DFT results

Sc5Al intermetallic (P-62m, no. 189) was studied in DFT-PBEsol, where its N(E) within ~0.2 eV of E_F equals 1.723 states/eV per atom.
Y6As2SbBi3 (C2/m) was studied in WC, where its N(E) within ~0.4 eV of E_F equals 0.178 states/eV per atom.
Within DFT-HSE06, the beryllium silver tin selenide BeAg2SnSe4 (I-42m, no. 121) is found to have a calculated energy band gap of 0.7 eV.
Within GW (G0W0@PBE), the barium palladium sulfide BaPd2S4 (P21/m, no. 11) is found to have a calculated energy band gap of 1.6 eV.
the chromium telluride CrTe5 (Cmcm, no. 63) was studied in r2SCAN+rVV10, where its N(E) within ~0.4 eV of E_F equals 0.414 states/eV per atom, its spin polarization around the Fermi energy equals 63.79 % and its largest local spin magnetic moment μ_spin equals 3.086 μ_B.
TiTa4Hf5 (P4/mmm) was studied in DFT-r2SCAN, where its calculated energy band gap equals 0.0 eV.
CdHg2S2Se (C2, no. 5) was studied in r2SCAN+rVV10, where its length of lattice vector a equals 7.029 angstrom, its b-axis length equals 4.275 angstrom, its c-axis lattice parameter equals 9.731 angstrom, its crystal density equals 7.484 g/cm³, its ⟨d_NN⟩ equals 2.440 angstrom and its β (conventional cell) equals 94.66 deg.
the tin cadmium sulfide SnCd3S4 (Pm, no. 6) was studied in DFT-HSE06, where its heat of formation equals -0.6 eV/atom.
Within DFT-HSE06, PdAuAl2 intermetallic (P-3m1, no. 164) (on the lattice of PdAuIn2) is found to have a calculated energy band gap of 0.0 eV.
Within HLE16, CsBrI6 (R-3m, no. 166) is found to have an optical absorption threshold at 10 per micron of 1.550 eV, a R(589 nm) of 29.92 %, a n(589 nm) of 3.293, a n(193 nm) of 1.531 and an extinction coefficient at 193 nm of 0.000.
Within HSE03, ScHI2 (R3m, no. 160) (+3% shear strain between [1-100] and [0001]) (remark: doubtful) is found to have an effective mass of electrons of 1.00 m_0.
Within OFR2, face-centered cubic nickel (-0.75% uniaxial strain along [111]) is found to have a N(E) within ~0.2 eV of E_F of 1.473 states/eV per atom, an average electron speed at the Fermi level of 3.046 10⁵ m/s, a spin polarization around the Fermi energy of -78.28 %, a largest local spin magnetic moment μ_spin of 0.675 μ_B, a ΔE vs. the undeformed cell of 0.634 meV per atom and a longitudinal stress in uniaxial tension (+) or compression (−) of -2.747 GPa. When unstrained Ni (Fm-3m) is measured, the ordered moment is 0.62 μB (for Ni, neutron scattering).